First-principles data

cubic CuTa (Pm-3m) by PET-OMat-S (machine-learned potential) => average volume per atom 15.1 A^3/atom
Zr2GeSiO8 (I-4), +3% biaxial strain in the (110) plane by rigid-ion Morse (force field) => average volume per atom 10.7 A^3/atom
α-silicon nitride, +1.6% strain applied along the [11-20] axis by PBE => average volume per atom 10.9 A^3/atom [measured: unstrained Si3N4 (P31c): volume 10.49 Å³/atom (diffraction)]
MoPtS4 (P-3m1) by PBE+D3(BJ) => average volume per atom 17.5 A^3/atom
fcc titanium by LDA => average volume per atom 16.0 A^3/atom [measured: Ti (P63/mmc): volume 17.66 Å³/atom (diffraction)]
hexagonal CoMo<sub>2</sub>NiP<sub>2</sub> (P-62m), under biaxial strain of +1% in the (0001) plane by MACE-MPA-0 (machine-learned potential) => average volume per atom 12.0 A^3/atom
tetragonal Li<sub>4</sub>NbO<sub>4</sub> (I4/m) by PBEsol => average volume per atom 10.5 A^3/atom
Tl2Ga2SeTe3 (Cmmm) by PBEsol => average volume per atom 28.5 A^3/atom
Co4HfZrSi4 (P4/mmm) by r2SCAN => average volume per atom 13.2 A^3/atom
Mn6Sn4C (P63/mmc, hexagonal) by PBE => average volume per atom 15.7 A^3/atom
tetragonal niobium arsenide (I4<sub>1</sub>md) by rev-vdW-DF2 => average volume per atom 17.9 A^3/atom [measured: volume 17.39 Å³/atom (diffraction)]
tetragonal MoO<sub>12</sub>W<sub>3</sub> (P4), under biaxial strain of +1.5% in the (001) plane by MACE-MPA-0 (machine-learned potential) => average volume per atom 14.7 A^3/atom
tetragonal Ga<sub>3</sub>LaTe<sub>4</sub> (I422) by PBE => average volume per atom 28.3 A^3/atom
rhombohedral Co<sub>3</sub>Li<sub>2</sub>O<sub>8</sub>Ta (R-3m) by MACE-MPA-0 (machine-learned potential) => average volume per atom 10.2 A^3/atom
trigonal BIn<sub>2</sub>OV<sub>4</sub> (P-3m1) by PBEsol => average volume per atom 13.5 A^3/atom
cubic N<sub>4</sub>TiZr<sub>3</sub> (Pm-3m) by PET-OMat-S (machine-learned potential) => average volume per atom 11.6 A^3/atom
SnZnSSe (R3m) by MACE-MPA-0 (machine-learned potential) => average volume per atom 28.5 A^3/atom
hexagonal BiClPbZn (P-6m2) by rev-vdW-DF2 => average volume per atom 27.7 A^3/atom
L12 Fe<sub>3</sub>Pt by PBE => average volume per atom 13.0 A^3/atom [measured: volume 14.49 Å³/atom (diffraction)]
tetragonal F<sub>6</sub>InY (P4/mmm), under biaxial strain of -1.5% in the (110) plane by r2SCAN+SOC => average volume per atom 18.9 A^3/atom
wurtzite GeSi (P6<sub>3</sub>mc) by GFN1-xTB (tight binding) => average volume per atom 23.2 A^3/atom
orthorhombic KSSeTi (Pmm2) by PBE => average volume per atom 30.7 A^3/atom
Ag (C2/m), +2.4% biaxial strain in the (001) plane by CHGNet 0.3.0 (machine-learned potential) => average volume per atom 18.1 A^3/atom [measured: unstrained Ag (Fm-3m): volume 17.05 Å³/atom (293 K, diffraction)]
rhombohedral CoRh (R-3m), under biaxial strain of -3% in the (11-20) plane by PBEsol => average volume per atom 11.7 A^3/atom
cubic CsPbCl3 (Pm-3m), -1.6% biaxial strain in the (111) plane by PET-OMat-S (machine-learned potential) => average volume per atom 37.3 A^3/atom [measured: unstrained CsPbCl3 (Pm-3m): volume 35.22 Å³/atom (diffraction)]
orthorhombic MgO<sub>2</sub>Zn (Cmmm), under biaxial strain of +0.8% in the (001) plane by vdW-DF-cx+U => average volume per atom 12.2 A^3/atom
cubic yttrium hexaboride (Pm-3m) by PBEsol => average volume per atom 9.7 A^3/atom
tetragonal CoNi<sub>3</sub> (I4/mmm), +1% strain applied along the [001] axis by EAM (force field) => average volume per atom 11.0 A^3/atom
tetragonal AgCsO (I4/mmm), initial space group I4/m by PBEsol => average volume per atom 26.3 A^3/atom [measured: volume 26.96 Å³/atom (diffraction)]
monoclinic tantala (Cm) by SevenNet-l3i5+D3(BJ) (machine-learned potential) => average volume per atom 13.0 A^3/atom [measured: Ta2O5 (Pmmm): volume 12.73 Å³/atom (diffraction)]
GeSi3C6 (R3m), at 0.5 GPa by GFN1-xTB (tight binding) => average volume per atom 10.6 A^3/atom
rhombohedral dimolybdenum nitride (R-3m) by LDA => average volume per atom 11.6 A^3/atom [measured: Mo2N (I41/amd): volume 11.76 Å³/atom (diffraction)]